| Compound | Space group | System | Method | Remark | Result | experimental value |
|---|---|---|---|---|---|---|
| Cd2 S2 Sn1 Te1 | P3m1 | - | PBEsol | - | average volume per atom 30.5 Å^3/atom | - |
| Ag1 Cu1 Ge1 Pb1 S3 Se1 | P1 | - | PBEsol | - | E_f -0.31 eV per atom | - |
| Al1 Ba2 O6 V1 | Fm-3m | - | N12 | - | G_VRH 112.3 GPa; Young's modulus (Voigt–Reuss–Hill average) 276.7 GPa; single-crystal elastic constant C11 270.6 GPa; single-crystal elastic constant C12 122.5 GPa; single-crystal elastic constant C44 148.6 GPa | - |
| Al1 Hf1 Y1 | P4/nmm | - | HSE12s+SOC | - | average volume per atom 24.8 Å^3/atom | - |
| Ag1 K1 Se1 | P4/nmm | - | r2SCAN+rVV10 | - | average volume per atom 25.4 Å^3/atom | volume 25.84 Å³/atom (diffraction) |
| ZrO2 (zirconia) | Pca21 | -0.5% (010) biaxial strain | r²SCAN | - | unit-cell edge length a 5.261 Å; b lattice parameter 5.090 Å; c-axis lattice parameter 5.072 Å; ρ 6.026 g/cm³; nearest-neighbor distance averaged over all atoms 2.069 Å; distance from oxygen to the closest atom in its first coordination shell 2.039 Å | ZrO2 (Pca21): a = 5.26, b = 5.068, c = 5.077 Å (diffraction, on the paper's own axes); unstrained ZrO2 (phase not stated): density 6.1 g/cm³ (ceramic, hot isostatically pressed) |
| Cs2 F5 Mo1 | P4/mmm | +1.5% (001) biaxial strain, out-of-plane dimension fixed | r²SCAN | not the ground state | highest spin moment of any atom 1.951 Bohr magnetons; strain-induced change in total energy 1.238 meV atom⁻¹; average of the two in-plane principal stresses (tension taken as positive) 0.557 GPa | - |
| Cu1 O2 Sr1 | Cmmm | - | TM | - | DOS near EF (about ±0.4 eV) 0.191 states/eV per atom | - |
| Mg1 O3 Zn2 | I4/mmm | +2.25% (001) biaxial strain | r²SCAN | - | ε⊥ (normal to the (001) plane) -2.055 % | - |
| Ge3 Sn1 | R3m | - | PBEsol | without LO-TO splitting | top zone-centre optical mode 262 cm-1 | - |
| L12 ZrAl3 | Pm-3m | at 3 GPa | PBEsol | - | lowest ω_opt(Γ) (< 0 if imaginary) 224.2 cm-1 | - |
| PdAu4Sn | C2/m | - | HSE06 | - | lowest ω_opt(Γ) (< 0 if imaginary) 50.94 cm-1 | - |
| C1 Rh1 Ti2 | P63/mmc | - | r2SCAN+SOC | - | average volume per atom 12.7 Å^3/atom | - |
| tetragonal KN3 | I4/mcm | -2% uniaxial strain along [100] | evGW0@PBEsol | - | calculated energy band gap 7.41 eV | - |
| Sr2Si2AsP3 | C2 | - | HISS | - | polycrystalline longitudinal sound velocity 5.212 km s⁻¹; polycrystalline transverse sound velocity 2.763 km s⁻¹; Debye temperature from elastic constants 321.2 K | - |
| SrCaAu2As2 | Imm2 | - | optPBE-vdW | - | average volume per atom 24.4 Å^3/atom | - |